Computed values

Compound; Space group; System; Functional; Remark; Result; expt.
orthorhombic Mg₂Pd₃Au₃; Pmm2, no. 25; 1 + 1 superlattice; PET-OMat-S (machine-learned potential); -; bulk modulus 118 GPa; -
monoclinic CoPdGe₂; P2₁/c, no. 14; 2 + 2 superlattice; PET-OMat-S (machine-learned potential); -; volume 14.8 Å³ per atom; -
tetragonal AgScS₂; I4̄2d, no. 122; -; DFT-HSE06; -; volume 24.5 Å³ per atom; -
tetragonal Mg₂TaPd₃; P4/mmm, no. 123; -; PET-MAD-S 1.6 (machine-learned potential); -; "elastic constant C44 71.38 GPa; highest zone-centre vibration of the computed cell 284.1 cm⁻¹; Poisson's ratio (Hill average) 0.321; longitudinal speed of sound in a polycrystal 4.207 km/s; transverse speed of sound in a polycrystal 2.159 km/s; elastic Debye temperature 286.7 K"; -
orthorhombic YLuBiO₂; Cmmm, no. 65; 1 + 1 superlattice; DFT-PBEsol; -; formation energy -2.75 eV per atom; -
Cr8InGa; P4/m; 1 + 1 superlattice; PET-OMat-S (machine-learned potential); not the ground state; "shear modulus (Hill average) 81.43 GPa; Young's modulus (Hill average) 213.8 GPa; Poisson's ratio (Hill average) 0.312; longitudinal speed of sound in a polycrystal 6.159 km/s; transverse speed of sound in a polycrystal 3.216 km/s; elastic Debye temperature 459.6 K"; -
BaSrCuO3; Pmmn; 2 + 2 superlattice; DFT-r2SCAN; -; formation energy -2.24 eV per atom; -
trigonal SnPbMg₂Se₂Te₂; P3m1, no. 156; 2 + 2 superlattice; GLLB-SC; -; hole mass (harmonic mean over directions) 0.816 m_e; -
hexagonal Co₅Pd; P6̄m2, no. 187; -; PBEsol+DMFT; -; "largest lasting moment of a d shell in the paramagnet 1.014 μB; largest instantaneous moment of a d shell 1.686 μB; mass enhancement of the quasiparticles 2.326"; -
cubic Lu₃PbC; Pm3̄m, no. 221; -; mBEEF; doubtful: it includes the strain energy of another functional's geometry; formation energy -0.64 eV per atom; -
orthorhombic Pt₁₀SnPb; Pmma, no. 51; 2 + 2 superlattice; DFT-PBEsol; -; volume 16.0 Å³ per atom; -
rhombohedral TaS₂ (tantalum(IV) sulfide); R3̄m, no. 166; -; r²SCAN+rVV10; -; density of states within about 0.4 eV of the Fermi level 0.458 states/eV per atom; -
YZrNi2Al; Imm2; -; PET-OMat-S (machine-learned potential); -; formation energy -0.50 eV per atom; -
orthorhombic Ag₂CuNi; Cmm2, no. 35; 2 + 2 superlattice; DFT-PBEsol; -; "density 10.21 g/cm³; mean distance to the nearest neighbour 2.540 Å; lattice constant a 5.613 Å; lattice constant b 14.27 Å; lattice constant c 5.487 Å; mean distance from Cu to its 11 nearest neighbours 2.611 Å"; -
Ni2GaSnAl; P2/c; 2 + 2 superlattice; PET-OMat-S (machine-learned potential); -; formation energy -0.35 eV per atom; -
tetragonal W₂RhCo; P4/mmm, no. 123; -; SevenNet-l3i5 (machine-learned potential); -; volume 13.9 Å³ per atom; -
orthorhombic AlGaS₂Te; Pmm2, no. 25; 2 + 2 superlattice; DFT-PBEsol; doubtful; hole mass (harmonic mean over directions) 1.747 m_e; -
Sn4S2Se5Te; P3m1; -; rev-vdW-DF2; -; formation energy -0.33 eV per atom; -
trigonal PdTeSe; P3̄m1, no. 164; 2 + 2 superlattice; rVV10; -; bulk modulus 57 GPa; -
α-MnSe; Fm-3m; -; WC; not the ground state; volume 18.1 Å³ per atom; volume 20.66 Å³/atom (diffraction)
orthorhombic LaCoInGaBi; Pmm2, no. 25; 2 + 2 superlattice; DFT-r2SCAN; -; elastic Debye temperature 209.6 K; -
Co₂AsTe₂; -; 2D sheet, two layers, parallel, Te over Te; r²SCAN+rVV10; -; computed band gap 0.00 eV; -
monoclinic WPt₂Pd₂; C2/m, no. 12; -; DFT-PBEsol; -; volume 14.7 Å³ per atom; -
monoclinic CaMgSn₂O₆; C2/m, no. 12; 2 + 2 superlattice; DFT-PBEsol; -; volume 11.5 Å³ per atom; -
orthorhombic ZrPdPtSiGe; C222, no. 21; 1 + 1 superlattice; DFT (LDA); -; "reflectance at 589 nm 51.12 %; refractive index at 589 nm 2.914; extinction coefficient at 589 nm 2.920; refractive index at 193 nm 1.665; extinction coefficient at 193 nm 2.060"; -
tetragonal ordered VCuAl₀.₅In₀.₅; P4mm, no. 99; 1 + 1 superlattice; optB88-vdW; -; density of states within about 0.4 eV of the Fermi level 0.589 states/eV per atom; -
GeSeS; P-4m2; 2 + 2 superlattice; GW (G0W0@HSE06); -; "onset of strong absorption (10 per μm) 4.171 eV; reflectance at 589 nm 20.45 %; refractive index at 589 nm 2.651; extinction coefficient at 589 nm 0.035; refractive index at 193 nm 3.123; extinction coefficient at 193 nm 1.845"; -
TiTaRe2Mo2; Pm; 2 + 2 superlattice; DFT-r2SCAN; -; density of states within about 0.4 eV of the Fermi level 1.001 states/eV per atom; -
orthorhombic HfNbSi; Ima2, no. 46; -; DFT-HSE06; doubtful: it includes the strain energy of another functional's geometry; formation energy -0.75 eV per atom; -
monoclinic CdHgMg₄S₂Te₃Se; Cm, no. 8; 1 + 1 superlattice; TASK; -; electron effective mass 0.22 electron masses; -
orthorhombic Lu₂MnNi₂; Immm, no. 71; -; DFT-PBEsol; -; magnetic moment 0.65 μB per atom; -
tetragonal NiPt₂Zn; P4/mmm, no. 123; -; DFT-PBEsol; -; density of states within about 0.4 eV of the Fermi level 0.944 states/eV per atom; -